Ca₃ZnO₄ [Cmmm]; evGW@r²SCAN; calculated band gap: 5.6 eV
thortveitite-type indium germanate, +1.5% biaxial strain in the (001) plane; r²SCAN0; calculated band gap: 4.9 eV; vs measured: unstrained In2Ge2O7 (C2/m): band gap 4.43 eV
Sn3Pb3Si2 [P3m1], +1% biaxial strain in the (0001) plane, other dimensions held; WC; calculated band gap: 0.0 eV
ullmannite-type IrSbSe; evGW0@r²SCAN; calculated band gap: 1.5 eV
SrGe₃Si [I4mm]; BLYP; calculated band gap: 0.0 eV
TiNbGe₂Si₂ [F222]; HSE06 hybrid DFT; calculated band gap: 0.0 eV
CrMo3Ru2 [R-3m], -1.2% biaxial strain in the (11-20) plane; HISS; calculated band gap: 0.0 eV
ruthenium, +1.5% uniaxial strain along [11-20]; HSE06 hybrid DFT; calculated band gap: 0.0 eV; vs measured: unstrained Ru (hexagonal, P63/mmc): band gap 0 eV (a metal, no gap)
HfFeGa₅ [P4/mmm]; HSE12s; calculated band gap: 0.0 eV
Ti4PAsBiSb [P2/m], +3% biaxial strain in the (001) plane; HISS+SOC; calculated band gap: 0.0 eV
Ag₄TeS₇ [P1]; DD-RSH-CAM; calculated band gap: 2.7 eV
C-type lutetium pyrosilicate; r²SCAN+D3(BJ); calculated band gap: 5.3 eV; vs measured: optical gap 7.15 eV (10 K, exciton peak in synchrotron VUV luminescence excitation)
wurtzite boron arsenide [P6₃mc]; GLLB-SC; calculated band gap: 1.6 eV; vs measured: BAs (zincblende, F-43m): band gap 1.83 eV (single crystal, UV-Vis transmission)
CuAl [Cmme], on the lattice of AgAl; WC; calculated band gap: 0.0 eV; vs measured: unstrained CuAl (C2/m): band gap 0 eV (metallic, no gap)
LaRhSn₃ [I4mm]; vdW-DF-cx; calculated band gap: 0.0 eV
AlBP₂ [P-4m2], +0.5% biaxial strain in the (001) plane; HSE06 hybrid DFT; calculated band gap: 1.5 eV